Relaxed structures from a DFT study of Ir on Bi's site in SrBi2Ta2O9 (Cmc21)

They can include metastable forms and reference structures, such as a clean host or a free molecule. Learned potentials proposed many of the starting structures, and made any amorphous part.

A periodic cell (Bi35IrO162Sr18Ta36, charge +2, atomic moments summing to 1.8 μB), relaxed in r2SCAN:
252
Lattice="12.5713 8.3291 0 12.5713 -8.3291 0 0 0 -16.6749" pbc="T T T"
Bi 7.425 -1.163 -16.401
Bi 17.581 -1.158 -16.253
Bi 20.083 1.595 -16.307
Bi 17.581 4.384 -16.3
Bi 7.663 4.517 -16.299
Ir 5.136 1.987 -16.037
O 10.486 -2.705 -15.501
O 14.789 -2.731 -15.505
O 2.074 0.051 -15.522
O 23.08 0.089 -15.501
O 10.439 2.859 -15.514
O 14.709 2.851 -15.499
O 10.925 -5.495 -15.403
O 14.196 -5.505 -15.383
O 14.293 0.045 -15.395
O 10.877 0.054 -15.391
O 6.1 0.458 -15.41
O 10.884 5.608 -15.399
O 14.279 5.596 -15.406
O 18.895 -2.594 -15.095
O 6.215 -2.547 -15.12
O 18.855 0.161 -15.084
O 18.853 2.938 -15.099
O 6.297 3.066 -15.022
O 3.976 1.8 -14.39
O 12.608 -1.632 -14.088
O 16.533 -0.982 -14.09
O 8.604 -0.935 -14.086
O 21.21 1.798 -14.095
O 12.576 3.927 -14.083
O 8.637 4.601 -14.095
O 16.516 4.587 -14.051
O 12.638 -7.187 -14.023
Ta 10.466 -6.91 -14.007
Ta 14.658 -6.936 -14.034
Sr 12.572 -4.135 -13.958
Ta 10.432 -1.351 -14.013
Ta 14.673 -1.37 -13.996
Sr 12.583 1.397 -13.994
Ta 10.483 4.19 -14.003
Ta 14.661 4.182 -14
Sr 12.583 6.953 -13.995
Bi 7.534 -4.306 -13.502
Bi 4.913 -1.599 -13.451
Bi 20.132 -1.496 -13.495
Bi 17.594 1.248 -13.495
Bi 7.556 1.245 -13.395
Bi 17.564 -4.198 -13.339
O 14.721 -2.852 -12.727
O 10.463 -2.836 -12.731
O 2.229 -0.068 -12.747
O 23.036 -0.06 -12.734
O 10.464 2.71 -12.745
O 14.677 2.703 -12.725
O 10.893 -5.594 -12.622
O 14.402 -5.611 -12.619
O 10.898 -0.053 -12.624
O 14.286 -0.048 -12.604
O 10.893 5.514 -12.613
O 14.261 5.513 -12.619
O 6.242 -0.088 -12.365
O 6.263 -2.867 -12.317
O 18.862 -2.804 -12.287
O 18.87 -0.054 -12.303
O 6.283 2.722 -12.278
O 18.856 2.702 -12.313
O 8.621 1.043 -11.437
O 8.625 -4.527 -11.334
O 16.561 -4.464 -11.263
O 12.605 -3.939 -11.324
O 3.946 -1.805 -11.333
O 21.207 -1.75 -11.303
O 16.531 1.033 -11.291
O 12.552 1.639 -11.3
O 12.604 7.217 -11.321
Sr 12.589 -6.925 -11.206
Ta 10.469 -4.17 -11.232
Ta 14.67 -4.16 -11.205
Sr 12.57 -1.398 -11.206
Ta 10.512 1.388 -11.233
Ta 14.685 1.379 -11.218
Sr 12.584 4.164 -11.202
Ta 10.481 6.939 -11.226
Ta 14.658 6.942 -11.218
Bi 7.514 -1.242 -10.735
Bi 17.604 -1.191 -10.7
Bi 5.022 1.585 -10.664
Bi 20.116 1.564 -10.728
Bi 17.591 4.314 -10.722
Bi 7.574 4.363 -10.667
O 10.49 -2.703 -9.956
O 2.138 0.093 -9.959
O 23.059 0.084 -9.95
O 10.437 2.858 -9.962
O 14.673 2.864 -9.955
O 14.671 -2.684 -9.947
O 10.881 -5.492 -9.843
O 14.294 -5.493 -9.831
O 10.842 0.061 -9.845
O 14.26 0.065 -9.832
O 10.896 5.614 -9.842
O 14.275 5.618 -9.829
O 6.279 0.102 -9.56
O 6.295 -2.687 -9.545
O 18.848 -2.665 -9.511
O 18.885 0.103 -9.52
O 6.325 2.875 -9.491
O 18.851 2.87 -9.529
O 8.617 -1.02 -8.569
O 8.634 4.563 -8.556
O 12.587 -7.173 -8.514
O 12.567 -1.617 -8.517
O 16.517 -0.991 -8.541
O 3.963 1.771 -8.527
O 21.204 1.777 -8.541
O 12.565 3.921 -8.522
O 16.523 4.543 -8.532
Ta 10.479 -6.921 -8.446
Ta 14.675 -6.927 -8.432
Sr 12.575 -4.148 -8.415
Ta 10.47 -1.377 -8.443
Ta 14.668 -1.366 -8.437
Sr 12.57 1.395 -8.414
Ta 10.489 4.181 -8.441
Ta 14.672 4.175 -8.438
Sr 12.571 6.96 -8.415
Bi 7.554 -4.338 -7.95
Bi 5.02 -1.571 -7.951
Bi 17.616 -4.324 -7.915
Bi 20.118 -1.54 -7.934
Bi 7.553 1.216 -7.939
Bi 17.6 1.228 -7.945
O 10.448 -2.852 -7.171
O 14.687 -2.847 -7.169
O 2.119 -0.083 -7.178
O 23.028 -0.07 -7.167
O 10.458 2.699 -7.174
O 14.684 2.698 -7.171
O 10.881 -5.598 -7.056
O 14.281 -5.6 -7.053
O 10.871 -0.056 -7.06
O 10.869 5.506 -7.056
O 14.26 5.499 -7.056
O 14.267 -0.05 -7.05
O 6.303 -2.868 -6.762
O 6.278 -0.104 -6.781
O 18.85 2.691 -6.753
O 18.853 -2.854 -6.741
O 18.874 -0.077 -6.749
O 6.323 2.688 -6.716
O 8.626 -4.55 -5.758
O 3.953 -1.778 -5.774
O 8.634 0.979 -5.769
O 16.525 1.009 -5.758
O 16.529 -4.54 -5.749
Ta 10.475 -4.173 -5.664
Ta 14.678 -4.176 -5.66
O 12.574 -3.918 -5.735
O 21.193 -1.782 -5.729
Ta 10.481 1.372 -5.661
Ta 14.672 1.368 -5.655
O 12.57 1.627 -5.739
Ta 10.474 6.931 -5.659
Ta 14.673 6.921 -5.668
O 12.571 7.183 -5.732
Sr 12.573 -6.949 -5.646
Sr 12.585 -1.4 -5.64
Sr 12.572 4.151 -5.639
Bi 7.545 -1.221 -5.212
Bi 17.586 -1.208 -5.174
Bi 5.027 1.554 -5.176
Bi 20.12 1.552 -5.186
Bi 17.604 4.321 -5.197
Bi 7.541 4.358 -5.147
O 10.471 -2.701 -4.377
O 14.691 -2.708 -4.379
O 2.113 0.074 -4.402
O 23.03 0.079 -4.381
O 10.445 2.849 -4.395
O 14.673 2.848 -4.394
O 10.877 -5.501 -4.276
O 14.266 -5.506 -4.284
O 10.909 0.043 -4.274
O 14.28 0.041 -4.268
O 10.879 5.602 -4.279
O 14.281 5.601 -4.278
O 6.311 -2.708 -3.986
O 18.798 -2.702 -3.957
O 6.284 0.091 -4.034
O 18.884 0.078 -3.976
O 18.842 2.857 -3.99
O 6.287 2.869 -3.904
O 8.652 -0.952 -2.974
O 16.534 -0.979 -3.007
O 3.947 1.765 -3.023
O 21.197 1.785 -2.98
O 12.568 3.92 -2.962
O 16.526 4.51 -2.99
O 8.623 4.554 -2.986
O 12.573 -7.177 -2.949
Ta 10.469 -6.918 -2.888
Ta 14.669 -6.937 -2.897
Sr 12.575 -4.164 -2.891
O 12.608 -1.657 -2.914
Ta 10.495 -1.366 -2.88
Ta 14.698 -1.389 -2.868
Sr 12.593 1.398 -2.86
Ta 10.472 4.177 -2.889
Ta 14.672 4.171 -2.889
Sr 12.574 6.948 -2.878
Bi 4.989 -1.595 -2.455
Bi 17.615 -4.442 -2.364
Bi 7.511 -4.34 -2.443
Bi 20.07 -1.559 -2.428
Bi 7.533 1.147 -2.39
Bi 17.596 1.21 -2.401
O 14.854 -2.89 -1.596
O 10.479 -2.847 -1.593
O 2.105 -0.084 -1.625
O 23.021 -0.057 -1.6
O 10.469 2.701 -1.612
O 14.683 2.688 -1.615
O 10.889 -5.581 -1.489
O 14.29 -5.601 -1.509
O 14.293 -0.07 -1.481
O 10.911 -0.047 -1.499
O 10.857 5.505 -1.499
O 14.26 5.493 -1.509
O 6.283 -0.215 -1.346
O 6.29 -2.882 -1.206
O 18.864 -2.928 -1.208
O 18.863 -0.1 -1.198
O 18.839 2.686 -1.212
O 6.199 2.539 -1.009
O 3.942 -1.799 -0.259
O 8.642 0.954 -0.265
O 8.616 -4.524 -0.166
O 12.662 -3.887 -0.186
O 21.201 -1.768 -0.162
O 16.534 1.01 -0.199
O 12.581 1.626 -0.161
O 12.56 7.166 -0.202
Sr 12.573 -6.973 -0.108
Ta 10.432 -4.177 -0.107
Ta 14.6 -4.19 -0.094
Sr 12.566 -1.364 -0.071
Ta 10.473 1.381 -0.112
Ta 14.682 1.381 -0.104
Sr 12.573 4.153 -0.097
Ta 10.505 6.941 -0.113
Ta 14.683 6.921 -0.124
O 16.52 -4.944 -0.023

A periodic cell (Bi15IrO72Sr8Ta16, charge +1, atomic moments summing to 0.9 μB), relaxed in r2SCAN with forces of up to 0.49 eV/Å left:
112
Lattice="0 0 -11.1166 0 11.1055 -5.5583 12.5713 -2.7764 0" pbc="T T T"
O 10.545 8.354 -15.52
O 1.671 8.308 -15.438
O 6.263 8.543 -15.095
O 8.648 4.524 -14.122
O 3.941 7.377 -14.143
Ta 10.495 4.161 -14.024
O 0.046 6.647 -14.023
Ta 2.102 6.914 -14.01
Sr 0.016 9.725 -14.021
Bi 4.984 3.968 -13.452
Bi 7.503 6.813 -13.49
Bi 4.964 9.585 -13.472
O 2.308 5.393 -12.76
O 10.424 8.238 -12.767
O 10.503 2.676 -12.749
O 10.883 5.491 -12.645
O 1.711 8.235 -12.631
O 6.26 5.465 -12.3
O 6.263 8.254 -12.322
O 6.298 2.704 -12.154
O 8.646 1.007 -11.35
Ta 10.476 1.349 -11.263
O 3.955 3.37 -11.3
O 0.093 4.396 -11.328
O 8.62 6.552 -11.323
Ta 10.479 6.925 -11.261
O 3.962 9.309 -11.329
Ta 2.093 9.692 -11.26
O 0.017 9.967 -11.348
Sr 12.564 -1.448 -11.242
Ta 2.11 4.08 -11.247
Sr 12.563 4.128 -11.235
Bi 7.446 -1.086 -10.745
Ir 5.205 1.782 -10.669
Bi 7.563 4.429 -10.729
Bi 4.996 7.172 -10.718
O 1.915 -0.028 -9.984
O 10.497 2.805 -9.975
O 2.258 5.559 -9.98
O 10.463 8.379 -9.97
O 10.921 0.01 -9.885
O 1.658 2.783 -9.862
O 10.878 5.571 -9.881
O 1.709 8.339 -9.886
O 6.267 0.376 -9.636
O 6.208 2.988 -9.498
O 6.264 5.681 -9.491
O 6.284 8.444 -9.532
O 3.972 1.52 -9.071
O 8.616 -1 -8.665
O 8.626 4.501 -8.561
O 0.039 6.636 -8.578
Ta 10.445 -1.384 -8.493
Ta 2.133 1.346 -8.542
Ta 10.466 4.149 -8.479
Ta 2.09 6.912 -8.481
Sr 12.562 6.917 -8.469
O 3.944 7.373 -8.529
O 0.05 1.161 -8.446
Sr 0.016 4.114 -8.441
Bi 7.515 6.888 -7.958
Bi 7.501 1.331 -7.924
Bi 5.029 4.173 -7.887
Bi 4.908 9.56 -7.931
O 2.229 -0.136 -7.245
O 10.48 2.673 -7.196
O 2.162 5.433 -7.204
O 10.419 8.226 -7.198
O 10.815 -0.076 -7.09
O 1.942 2.667 -7.111
O 10.873 5.456 -7.094
O 1.669 8.22 -7.098
O 6.278 -0.063 -6.804
O 6.261 2.755 -6.757
O 6.265 5.549 -6.758
O 6.292 8.339 -6.78
O 0.038 4.309 -5.822
O 8.628 6.522 -5.753
O 12.546 7.124 -5.849
O 3.906 9.277 -5.793
O 8.608 1.044 -5.729
Sr 0.015 1.39 -5.708
Ta 10.461 1.353 -5.69
O 4.008 3.842 -5.658
Ta 2.13 4.125 -5.679
Sr 0.003 6.865 -5.682
Ta 10.487 6.895 -5.701
Ta 2.046 9.645 -5.703
Bi 7.509 -1.169 -5.162
Bi 4.984 1.64 -5.117
Bi 7.549 4.422 -5.123
Bi 4.995 7.198 -5.139
O 2.129 0.052 -4.437
O 10.546 2.818 -4.409
O 2.089 5.589 -4.406
O 10.873 0.011 -4.315
O 1.699 2.779 -4.329
O 10.916 5.553 -4.313
O 6.226 0.105 -3.964
O 6.256 5.699 -3.953
O 6.299 2.881 -3.873
O 8.607 -1.006 -2.972
O 0.005 1.105 -2.979
O 3.929 1.801 -3.03
Ta 10.453 -1.389 -2.911
Ta 2.078 1.362 -2.905
Sr 0.008 4.136 -2.906
Bi 7.421 1.255 -2.366
O 2.14 -0.14 -1.67
O 10.904 -0.072 -1.529
O 1.675 2.686 -1.541
O 5.962 0.136 -1.1

A periodic cell (Bi15IrO72Sr8Ta16, charge +3, atomic moments summing to 0.9 μB), relaxed in r2SCAN with forces of up to 0.33 eV/Å left:
112
Lattice="0 0 -11.1166 0 11.1055 -5.5583 12.5713 -2.7764 0" pbc="T T T"
O 10.479 8.395 -15.491
O 1.727 8.36 -15.406
O 6.241 8.556 -15.161
O 8.644 4.571 -14.08
O 3.968 7.372 -14.101
Ta 10.489 4.179 -13.998
O 0.046 6.67 -14.032
Ta 2.105 6.937 -13.986
Sr 0.024 9.732 -14.013
Bi 5.059 3.906 -13.507
Bi 7.532 6.777 -13.535
Bi 4.908 9.479 -13.459
O 10.48 2.698 -12.716
O 2.278 5.424 -12.736
O 10.463 8.288 -12.734
O 1.711 2.718 -12.631
O 10.894 5.516 -12.634
O 1.719 8.27 -12.62
O 6.33 5.395 -12.336
O 6.267 8.205 -12.327
O 6.209 2.559 -12.126
O 8.6 0.951 -11.345
O 0.075 4.442 -11.309
O 8.645 6.558 -11.342
Ta 10.524 6.965 -11.253
O 3.974 9.297 -11.335
O 0.03 9.974 -11.327
Sr 12.564 -1.441 -11.219
Ta 10.401 1.356 -11.237
O 3.935 3.3 -11.18
Ta 1.965 4.14 -11.223
Sr 12.566 4.189 -11.215
Ta 2.114 9.711 -11.234
Bi 7.474 -1.382 -11.002
Bi 7.735 4.511 -10.802
Bi 5.024 7.078 -10.707
Ir 5.141 2.053 -10.47
O 5.845 0.446 -10.053
O 2.123 0.058 -9.977
O 10.465 2.822 -9.955
O 2.232 5.585 -9.974
O 10.919 0.037 -9.868
O 10.891 5.602 -9.877
O 1.742 8.373 -9.855
O 10.473 8.395 -9.94
O 1.623 2.815 -9.846
O 6.365 5.678 -9.575
O 6.298 8.422 -9.55
O 6.3 3.085 -9.502
O 3.979 1.884 -8.801
O 8.658 4.573 -8.561
O 0.041 6.684 -8.578
Ta 10.417 -1.337 -8.471
O 8.608 -0.905 -8.513
O 0.083 1.142 -8.484
Ta 2.084 1.395 -8.482
Ta 10.511 4.186 -8.465
Ta 2.111 6.947 -8.452
O 3.986 7.286 -8.535
Sr 0.007 4.168 -8.416
Sr 0.02 9.729 -8.434
Bi 7.6 6.741 -7.969
Bi 4.957 9.501 -8.004
Bi 7.58 1.222 -7.8
Bi 4.964 4.112 -7.729
O 2.242 -0.089 -7.213
O 10.521 2.725 -7.182
O 2.133 5.452 -7.191
O 10.448 8.272 -7.157
O 10.907 -0.037 -7.089
O 1.83 2.712 -7.061
O 10.897 5.513 -7.084
O 1.706 8.253 -7.078
O 6.257 -0.12 -6.828
O 6.324 8.224 -6.764
O 6.294 2.712 -6.698
O 6.307 5.498 -6.735
O 8.634 1.075 -5.924
O 0.016 4.39 -5.752
O 3.951 9.271 -5.835
Sr 0.021 1.395 -5.678
Ta 10.534 1.391 -5.687
O 4 3.87 -5.696
Ta 2.109 4.16 -5.651
O 8.642 6.541 -5.742
Sr 0.022 6.943 -5.65
Ta 10.502 6.921 -5.664
Ta 2.118 9.693 -5.671
O 0.008 9.933 -5.744
Bi 7.5 -1.282 -5.209
Bi 4.976 7.146 -5.158
Bi 5.014 1.553 -5.126
Bi 7.57 4.389 -5.118
O 2.129 0.079 -4.417
O 10.477 2.831 -4.385
O 2.115 5.632 -4.396
O 10.846 0.046 -4.318
O 1.716 2.824 -4.296
O 10.903 5.571 -4.29
O 6.3 0.112 -4.057
O 6.25 5.676 -3.957
O 6.304 2.879 -3.889
O 8.639 -0.959 -2.986
O 0.006 1.164 -2.976
O 3.958 1.764 -3.017
Ta 10.488 -1.373 -2.891
Ta 2.102 1.385 -2.89
Sr 12.566 1.379 -2.898
Bi 7.534 1.137 -2.398
O 2.106 -0.104 -1.647
O 10.908 -0.029 -1.512
O 6.324 -0.262 -1.357

A periodic cell (Bi15IrO72Sr8Ta16, charge +3, atomic moments summing to 0.9 μB), relaxed in r2SCAN with forces of up to 0.17 eV/Å left:
112
Lattice="0 0 -11.1166 0 11.1055 -5.5583 12.5713 -2.7764 0" pbc="T T T"
O 10.571 8.331 -15.504
O 1.676 8.29 -15.435
O 6.289 8.507 -15.062
O 8.648 4.483 -14.119
O 3.955 7.382 -14.129
Ta 10.5 4.151 -14.014
O 0.061 6.631 -13.995
Ta 2.103 6.903 -14.001
Sr 0.02 9.708 -14.025
Bi 5.002 4.037 -13.513
Bi 7.51 6.832 -13.483
Bi 4.942 9.56 -13.419
O 2.367 5.379 -12.755
O 10.444 8.25 -12.752
O 10.507 2.672 -12.721
O 10.872 5.493 -12.646
O 1.725 8.233 -12.632
O 6.26 5.48 -12.288
O 6.269 8.236 -12.296
O 6.324 2.796 -12.142
Sr 12.564 -1.472 -11.263
O 8.607 1.006 -11.32
Ta 10.416 1.335 -11.258
O 3.989 3.156 -11.315
O 0.153 4.422 -11.316
O 8.62 6.57 -11.321
Ta 10.487 6.93 -11.254
O 3.973 9.288 -11.329
Ta 2.094 9.685 -11.258
O 0.029 9.955 -11.349
Ta 2.05 4.088 -11.247
Sr 12.551 4.152 -11.241
Bi 7.46 -1.134 -10.661
Ir 5.257 1.791 -10.714
Bi 7.603 4.465 -10.732
Bi 4.999 7.116 -10.738
O 1.92 -0.04 -9.984
O 10.518 2.782 -9.957
O 2.356 5.539 -9.979
O 10.935 -0.006 -9.898
O 1.661 2.776 -9.864
O 10.875 5.557 -9.882
O 1.725 8.329 -9.891
O 10.477 8.367 -9.947
O 6.255 0.391 -9.646
O 6.236 2.954 -9.544
O 6.272 5.658 -9.486
O 6.264 8.412 -9.518
O 3.991 1.553 -9.182
O 8.615 -1.044 -8.705
Ta 2.123 1.337 -8.554
O 0.077 6.619 -8.587
Ta 10.467 -1.396 -8.5
Ta 10.452 4.141 -8.479
O 8.622 4.482 -8.538
Ta 2.067 6.894 -8.482
Sr 12.567 6.917 -8.472
O 3.954 7.433 -8.502
O 0.078 1.162 -8.436
Sr 0.005 4.101 -8.436
Bi 4.843 9.403 -7.956
Bi 7.513 6.872 -7.937
Bi 7.518 1.307 -7.825
Bi 5.022 4.14 -7.809
O 2.269 -0.138 -7.254
O 10.505 2.68 -7.18
O 2.204 5.423 -7.211
O 10.414 8.236 -7.172
O 10.803 -0.077 -7.106
O 1.989 2.655 -7.124
O 10.882 5.454 -7.105
O 1.676 8.21 -7.101
O 6.277 -0.083 -6.756
O 6.299 8.354 -6.762
O 6.278 2.737 -6.732
O 6.249 5.552 -6.736
O 8.608 1.062 -5.752
O 0.057 4.293 -5.837
O 12.55 7.1 -5.844
O 3.906 9.224 -5.788
Ta 10.48 1.345 -5.688
Sr 0.021 1.382 -5.705
O 4.031 3.832 -5.666
Ta 2.13 4.112 -5.677
O 8.63 6.5 -5.728
Sr 0.004 6.859 -5.679
Ta 10.502 6.877 -5.701
Ta 2.052 9.626 -5.7
Bi 7.505 -1.197 -5.092
Bi 4.955 1.605 -5.088
Bi 7.582 4.442 -5.113
Bi 4.984 7.188 -5.105
O 2.135 0.047 -4.434
O 10.568 2.788 -4.387
O 2.103 5.575 -4.404
O 10.875 -0.002 -4.326
O 1.706 2.769 -4.337
O 10.916 5.526 -4.312
O 6.217 0.097 -3.894
O 6.244 5.65 -3.912
O 6.316 2.852 -3.836
O 3.929 1.827 -3.051
O 8.612 -0.989 -2.97
O 0.011 1.117 -2.957
Ta 10.457 -1.391 -2.899
Ta 2.089 1.351 -2.902
Sr 0.005 4.12 -2.919
Bi 7.371 1.311 -2.402
O 2.149 -0.149 -1.666
O 10.907 -0.054 -1.522
O 1.699 2.688 -1.538
O 5.731 0.438 -0.914

A periodic cell (Bi15IrO72Sr8Ta16, charge +6), relaxed in r2SCAN with forces of up to 0.19 eV/Å left:
112
Lattice="0 0 -11.1166 0 11.1055 -5.5583 12.5713 -2.7764 0" pbc="T T T"
O 10.375 8.457 -15.486
O 1.676 8.379 -15.396
O 6.293 8.319 -15.065
O 12.493 3.968 -14.103
O 8.562 4.547 -14.114
Ta 10.441 4.172 -13.97
Sr 12.487 6.888 -14.007
Ta 2.013 6.98 -13.981
O 3.909 7.308 -14.038
Bi 7.501 6.778 -13.545
Bi 5.061 3.981 -13.445
Bi 4.853 9.435 -13.412
O 10.421 2.697 -12.71
O 1.919 5.534 -12.673
O 10.431 8.237 -12.733
O 1.705 2.767 -12.595
O 10.803 5.497 -12.589
O 1.637 8.329 -12.628
O 6.584 2.724 -12.324
O 6.285 5.489 -12.277
O 6.205 8.17 -12.282
O 3.966 4.049 -11.463
O 3.905 9.269 -11.368
Sr 12.486 -1.327 -11.268
O 12.565 7.246 -11.338
O 8.436 1.149 -11.236
Ta 10.372 1.395 -11.178
O 12.471 1.54 -11.178
Sr 12.554 4.112 -11.201
Ta 2.118 4.177 -11.214
O 8.605 6.557 -11.18
Ta 10.534 6.954 -11.203
Ta 2.048 9.733 -11.205
Ir 6.336 1.417 -10.953
Bi 7.626 -1.685 -10.766
O 4.627 1.648 -10.791
Bi 7.69 4.61 -10.712
Bi 4.943 6.996 -10.732
O 2.131 0.065 -9.893
O 10.383 2.899 -9.945
O 2.078 5.638 -9.903
O 10.465 8.425 -9.945
O 10.707 0.043 -9.789
O 1.862 2.812 -9.798
O 10.925 5.63 -9.838
O 1.67 8.401 -9.838
O 6.465 0 -9.709
O 6.943 2.594 -9.677
O 6.218 5.575 -9.491
O 6.206 8.336 -9.518
O 8.623 4.706 -8.629
O 12.558 -1.632 -8.488
Ta 1.813 1.356 -8.458
Sr 12.537 1.433 -8.457
O 12.526 3.95 -8.49
Ta 10.299 -1.363 -8.4
O 8.463 -1.113 -8.379
Ta 10.483 4.213 -8.439
Ta 2.022 6.988 -8.416
Sr 12.555 7.018 -8.389
O 3.909 7.423 -8.432
Bi 7.537 6.788 -7.942
Bi 4.872 9.398 -7.924
Bi 4.993 4.143 -7.75
Bi 7.542 1.082 -7.736
O 2.242 -0.013 -7.162
O 10.413 2.726 -7.183
O 10.411 8.284 -7.166
O 10.831 -0.058 -7.06
O 1.806 2.733 -7.076
O 2.072 5.518 -7.144
O 1.609 8.322 -7.051
O 10.794 5.542 -7.033
O 6.22 2.627 -6.849
O 6.151 -0.158 -6.719
O 6.203 5.538 -6.72
O 6.29 8.31 -6.689
O 8.575 1.037 -5.801
O 12.541 1.61 -5.754
O 3.98 3.941 -5.775
O 3.898 9.256 -5.811
Ta 10.5 1.411 -5.671
O 8.526 6.742 -5.713
O 12.514 7.233 -5.666
Ta 2.068 9.731 -5.651
Sr 12.549 -1.332 -5.565
Ta 2.08 4.185 -5.642
Sr 12.529 4.186 -5.631
Ta 10.45 6.955 -5.642
Bi 7.432 -1.439 -5.212
Bi 4.998 1.517 -5.111
Bi 7.586 4.368 -5.055
Bi 4.91 7.048 -5.104
O 2.075 0.087 -4.355
O 10.383 2.85 -4.389
O 2.073 5.626 -4.35
O 10.793 0.092 -4.27
O 1.721 2.842 -4.277
O 10.762 5.615 -4.274
O 6.269 0.04 -4.025
O 6.399 2.765 -3.996
O 6.212 5.607 -3.918
O 8.553 -1.016 -3.056
O 3.97 1.8 -2.982
O 12.514 -1.525 -2.908
Ta 10.454 -1.361 -2.877
Bi 7.721 1.097 -2.811
Ta 2.124 1.437 -2.848
Sr 12.531 1.396 -2.816
O 2.062 -0.051 -1.594
O 10.68 -0.019 -1.471
O 6.438 0.093 -1.206
